Simulation summary

Task: estimate the PBE result for a neutral missing Al atom (VAl) (site 3 of 6) in GaAl$_{6}$PAs$_{6}$ (Imm2) (28-atom supercell, elemental reference states).
Answer: formation enthalpy 3.79 eV

Q: What does PBE+D3(BJ) give for In substituting for Sn in a sheet of SnO (25% In)?
A: The vacuum work function is 4.43 eV.

Task: estimate the LDA result for a (100)-oriented surface of KLaTi$_{2}$O$_{6}$ (I$\bar{4}$2m) (5.5 Å thick film).
Answer: valence band maximum below the vacuum level 5.33 eV

Q: What does PBEsol give for Ti2GeO6 (C2)?
A: The enthalpy of formation is -2.59 eV per atom.

Q: What does PBEsol give for a neutral missing As atom (VAs) (site 2 of 4) in AgCu$_{3}$As$_{4}$S$_{4}$ (Pm) (supercell of 24 atoms)?
A: The average outward relaxation of the first-neighbor shell around the defect is -0.113 Å and the maximum atomic displacement in the host lattice is 0.644 Å.

Task: estimate the HSE06@PBE result for a (11$\bar{2}$0)-oriented surface of ordered KPbP$_{0.5}$Sb$_{0.5}$ (P3m1) (4.4 Å thick film).
Answer: valence band maximum below the vacuum level 3.87 eV

Task: estimate the PBEsol result for Hf3VO8 (C222).
Answer: magnetic moment 0.08 Bohr magnetons per atom

Task: estimate the LDA result for a two-dimensional crystal of BN (P$\bar{6}$m2) (thickness of 2 layers) (remark: doubtful: it includes the strain energy of another functional's geometry).
Answer: cleavage energy E$_{cl}$ 0.16 J/m^2

Q: What does r2SCAN+rVV10 give for ordered W$_{0.5}$Mo$_{0.5}$N (P3m1) (ε$_{biaxial}$ = -1.6%, strain plane (0001))?
A: The electronic DOS in a window of about ±0.4 eV centered on the Fermi energy is 0.339 states/eV per atom.

In experiments on Co (β (HCP), P63/mmc), the mean surface energy is 2.1 J/m².
Task: estimate the MEAM (force field) result for a (0001)-oriented surface of alpha-Co (P6$_{3}$/mmc) (13.9 Å thick film).
Answer: surface energy 2.10 J/m^2

Q: What does PBEsol give for ordered NbAs$_{0.5}$P$_{0.5}$ (Imm2)?
A: The bulk elastic modulus is 190 GPa.

Task: estimate the PBEsol result for a (110) film of ZnSe (about 12 Å thick).
Answer: a-axis lattice constant 3.987 Å, lattice parameter b 5.638 Å, average nearest-neighbour interatomic distance 2.406 Å and distance between the outermost atomic planes 10.33 Å

Q: What does PBE give for the (11-20) surface of GaBNP (R3m) (8.0 Å film)?
A: The surface energy is 1.20 J/m^2.

Task: estimate the PBE result for the (100) surface of β-Ga2O3 (C2/m) (12.1 Å film).
Answer: surface energy 0.46 J/m^2

Q: What does r²SCAN give for the (100) surface of TiNbO4 (Cmmm) (13.2 Å film)?
A: The electronic DOS in a window of about ±0.2 eV centered on the Fermi energy is 0.433 states/eV per atom.

Task: estimate the revPBE result for Sn substituting for Al (4-fold site) in a sheet of CuAl2S4 (1 in 8).
Answer: electronic DOS in a window of about ±0.4 eV centered on the Fermi energy 0.365 states/eV per atom

As measured, Hf0.5Ti0.5O2 (orthorhombic, Pbcn) has a refractive index of 2.2 (film, at 550 nm, annealed, XPS Hf:Ti 0.38:0.62).
Q: What does PBE give for ordered Hf$_{0.5}$Ti$_{0.5}$O$_{2}$ (P2/c)?
A: The relative permittivity ε$_{r}$ (electronic contribution, averaged over directions) is 5.219 and the mean long-wavelength refractive index is 2.284.

Q: What does r²SCAN give for alpha-GaPO$_{4}$?
A: The electron effective mass is 0.50 m_0.

Task: estimate the PBE result for CaMgGe (F$\bar{4}$3m).
Answer: hole eff. mass (directional harmonic avg.) 1.023 m_0, modulus of rigidity (Hill average) 28.37 GPa, aggregate Young's modulus Y (VRH) 69.19 GPa, C$_{11}$ 92.33 GPa and C$_{12}$ 15.46 GPa

Q: What does PBE+D3(BJ) give for neutral interstitial N ($\mathrm{N_{i}}$) in Al$_{6}$P$_{5}$N (P31m) (supercell of 36 atoms)?
A: The calculated energy gap between occupied and unoccupied states is 0.391 eV.

Task: estimate the PBE+D3(BJ) result for a two-dimensional crystal of BiInSe$_{2}$Te (R3m) (thickness of 2 layers).
Answer: cleavage energy E$_{cl}$ 0.40 J/m^2

Task: estimate the PBE result for a (110)-oriented surface of rock-salt HfC (9.7 Å thick film) (remark: doubtful).
Answer: electronic density of states at the Fermi level N(E$_{F}$) 0.324 states/eV per atom

Experimentally, WS2 (R3m) has an ionisation energy of 5.74 eV (film, 1 layer).
Q: What does LDA give for a two-dimensional crystal of 2H-WS$_{2}$ (thickness of 2 layers)?
A: The valence band maximum below the vacuum level is 5.50 eV.

As measured, BeCl2 (Ibam) has a volume of 22.58 Å³/atom (diffraction).
Q: What does PBE+D3(BJ) give for alpha-BeCl2 (Ibam)?
A: The V/N is 22.1 Å3/atom.